First-principles data

Formula; Symmetry; Case; Functional; V/N [Å³/atom]; experimental value
AsHBrCl7; P-1, #2; -; r2SCAN+rVV10; 27.7; -
KAgS; P-6m2, #187; -; HSEsol; 24.5; -
CsCl-type BaSe; -; -; HSEsol; 30.1; BaSe (Fm-3m): volume 35.94 Å³/atom (diffraction)
BaCdO2; I-42d; -; GGA-PBE; 19.3; BaCdO2 (Pnma): volume 16.86 Å³/atom (diffraction)
BaLa2O4; Cmcm, #63; -; r²SCAN; 18.4; -
CsCoO2; Pna2_1, #33; -; r2SCAN+U; 18.1; -
LaCu2Sn2; P4/nmm, #129; -; r²SCAN; 21.5; volume 20.94 Å³/atom (diffraction)
PbHfN2; P4/nmm, #129; -; r²SCAN; 16.1; -
Na2CaHg3Bi3; P6_3/mcm, #193; -; r²SCAN; 30.9; -
KPaF6; Cmme, #67; -; r2SCAN+rVV10; 16.3; -
Sc5Si3; P6_3/mcm, #193; -; r²SCAN; 19.6; -
Cs2Ba2PtPo2; R-3m, #166; -; r²SCAN; 46.3; -
SbI3; Pnma, #62; -; r2SCAN+rVV10; 42.0; SbI3 (R-3): volume 42.20 Å³/atom (diffraction)
NaTeF5; Pnma, #62; -; r²SCAN; 15.2; volume 15.44 Å³/atom (diffraction)
Th6O3N3Te8; Amm2, #38; -; r2SCAN+rVV10; 23.5; -
VNi2Be; Fm-3m, #225; treated as non-magnetic; r²SCAN; 10.5; -
MgIn3; Pm-3m, #221; -; GGA-PBE; 25.4; -
CuPdF6; C2; -; r²SCAN; 11.4; -
LiBaTaSe4; I-4, #82; -; GGA-PBE; 31.2; -
Na2Ba2OTe2; P4/nmm, #129; -; r2SCAN+rVV10; 31.3; -
PbGeTeO6; P312, #149; -; r²SCAN; 13.7; -
KNiCrF6; Imma; -; r2SCAN+U+rVV10; 14.4; -
Ga2SiTe; I-42d, #122; -; GGA-PBE; 26.7; -
KBSe3; Cc, #9; -; r2SCAN+rVV10; 24.9; -